Q: What does TASK give for PbZnNCl (No. 156)?
A: The theoretical band gap is 2.80 eV.

Task: estimate the DFT-PBEsol result for Ni3Al4 (No. 12).
Answer: formation energy -0.41 eV/atom

Q: What does PET-OMat-S (machine-learned potential) give for La2FeAlO6 (No. 123)?
A: The bulk modulus is 128 GPa.

Q: What does DFT-PBEsol give for Al3PAs2 (No. 156) (lattice fixed to that of Ga3PAs2)?
A: The shear modulus (Hill average) is 41.47 GPa, the Young's modulus (Hill average) is 106.3 GPa, the elastic constant C11 is 145.1 GPa, the elastic constant C12 is 53.89 GPa and the elastic constant C13 is 44.93 GPa.

Task: estimate the DFT-PBE result for elemental manganese (No. 139).
Answer: density 7.948 g/cm³, mean distance to the nearest neighbour 2.511 Å, lattice constant a 2.578 Å, lattice constant c 3.454 Å and mean distance from the Mn site to its 12 nearest neighbours 2.533 Å
Measurements on Mn (body-centered tetragonal, I4/mmm) find a = 3.023, c = 2.92 Å (film, pseudomorphic on V(001), up to 15 A thick). Measurements on Mn (body-centred cubic) find a density of 7.43 g/cm³.

Q: What does PBE+D3(BJ) give for ordered ZrSe1.5S0.5 (No. 8) (+1% (100) biaxial strain)?
A: The theoretical band gap is 0.21 eV.

Q: What does DFT (r2SCAN) give for B2 rhodium aluminide?
A: The density of states within about 0.2 eV of the Fermi level is 0.242 states/eV per atom, the mean Fermi velocity is 6.126 10⁵ m/s and the melting point is 2692 K.
When it is measured, the melting point is 2333 K (phase-diagram study by thermal analysis).

Task: estimate the PET-OMAD-S+D3(BJ) (machine-learned potential) result for Sr3ReH7 (No. 194).
Answer: formation energy -0.50 eV/atom

Q: What does DFT-PBEsol give for PbSnNb2O6 (P4/mmm) (+2.4% biaxial strain in the (100) plane, other dimensions held) (remark: doubtful)?
A: The energy relative to the unstrained cell is 19.47 meV/atom.

Q: What does MACE-MPA-0 (machine-learned potential) give for Cd4Zn2SSe5 (P3m1) (-1% biaxial strain in the (0001) plane)?
A: The energy relative to the unstrained cell is 1.452 meV/atom and the mean in-plane stress, positive in tension is -0.864 GPa.

Q: What does DFT (LDA) give for Pt2Ni2GeSi3 (Pm) (+1% biaxial strain in the (010) plane)?
A: The theoretical band gap is 0.00 eV.

Q: What does DFT-PBEsol give for PtPd2NiGe4 (No. 6)?
A: The density of states within about 0.2 eV of the Fermi level is 0.322 states/eV per atom.

Task: estimate the TPSS result for VMoAs2 (P-6m2).
Answer: density of states within about 0.2 eV of the Fermi level 0.998 states/eV per atom

Q: What does DFT-PBEsol give for PdNi3Si4 (No. 6) (-1.5% (001) biaxial strain)?
A: The volume is 12.3 Å³/atom.

Task: estimate the revPBE result for cobalt metal (No. 225).
Answer: density of states within about 0.2 eV of the Fermi level 1.182 states/eV per atom, mean Fermi velocity 3.719 10⁵ m/s, spin polarisation near the Fermi level -74.31 %, shear modulus (Hill average) 96.82 GPa, Young's modulus (Hill average) 249.3 GPa and elastic constant C11 272.1 GPa
Experiment gives Co (Fm-3m) a Young's modulus of 199.7 GPa (β (fcc), 298 K) and a C11 of 225 GPa (298 K). Experiment gives Co (hcp, P63/mmc) a shear modulus of 76.4 GPa.

Task: estimate the DFT (r2SCAN) result for Sn7Si (P3m1) (-1.5% biaxial strain in the (0001) plane).
Answer: energy relative to the unstrained cell 5.201 meV/atom and mean in-plane stress, positive in tension -1.711 GPa

Task: estimate the GFN1-xTB (tight binding) result for ordered In0.4Al0.6As (No. 160) (+1% (0001) biaxial strain).
Answer: energy relative to the unstrained cell 1.350 meV/atom and mean in-plane stress, positive in tension 0.912 GPa

Task: estimate the DFT (LDA) result for Pb2NbRuO6 (P4/mmm).
Answer: density of states within about 0.2 eV of the Fermi level 0.371 states/eV per atom, spin polarisation near the Fermi level -22.37 % and largest spin moment on one atom 0.660 μB

Q: What does SCAN give for In7P5As2 (Imm2) (Imm2 order with 48% unlike pairs) (remark: doubtful: it includes the strain energy of another functional's geometry)?
A: The energy relative to the Imm2 order with 29% unlike pairs is -0.263 meV/atom.

Task: estimate the rSCAN result for Ga3As2Sb (No. 156).
Answer: formation energy -0.35 eV/atom

Q: What does DFT-PBE give for SnSi2 (No. 156)?
A: The bulk modulus is 63 GPa.

Q: What does BLYP give for a sheet of NaGaSSe (on the lattice of InGaSSe) (remark: doubtful)?
A: The work function is 5.20 eV.

Q: What does DFT (r2SCAN) give for Y2TaNbO8 (No. 5) (ε_[001] = +0.75%, uniaxial)?
A: The theoretical band gap is 4.11 eV.

Q: What does DFT-PBE give for MgZnSn2O6 (No. 146) (-2% (0001) biaxial strain)?
A: The energy relative to the unstrained cell is 10.62 meV/atom and the mean in-plane stress, positive in tension is -7.097 GPa.

Task: estimate the DFT-PBEsol result for Ag5NiSn2 (No. 59) (-1.6% (100) biaxial strain).
Answer: lattice constant a 4.733 Å, lattice constant b 5.654 Å, lattice constant c 10.11 Å, density 10.26 g/cm³, mean distance to the nearest neighbour 2.798 Å and shortest distance from Ag to its first shell of neighbours 2.797 Å

Task: estimate the PBE+D3(BJ) result for Hf3ZrSe5Te3 (Pm) (-4.5% biaxial strain in the (001) plane, other dimensions held).
Answer: mean distance to the nearest neighbour 2.681 Å, shortest distance from Hf to its first shell of neighbours 2.609 Å and longest distance from Hf to its first shell of neighbours 2.863 Å

Q: What does DFT-PBEsol give for Cu3Au-type HfRh3?
A: The volume is 14.7 Å³/atom.
Experiment gives it a volume of 14.96 Å³/atom (diffraction).

Task: estimate the HSE06+D4 result for Mg2CdZnO4 (No. 156) (at 6 GPa).
Answer: theoretical smallest direct gap 2.546 eV

Q: What does DFT (r2SCAN) give for Bi3Sb2Te5 (R-3m) (+2% uniaxial strain along [0001])?
A: The density of states within about 0.2 eV of the Fermi level is 0.563 states/eV per atom.

Q: What does DFT-PBEsol give for ordered Al0.5Ga1.5O3 (No. 8) (-0.75% (001) biaxial strain)?
A: The energy relative to the unstrained cell is 1.330 meV/atom and the mean in-plane stress, positive in tension is -2.463 GPa.

Q: What does DFT-PBEsol give for Ba2TiSnO6 (No. 225) (+2.4% (001) biaxial strain)?
A: The energy relative to the unstrained cell is 13.94 meV/atom and the mean in-plane stress, positive in tension is 6.965 GPa.

Task: estimate the HSEsol result for PbCdSSe (No. 25).
Answer: theoretical band gap 1.35 eV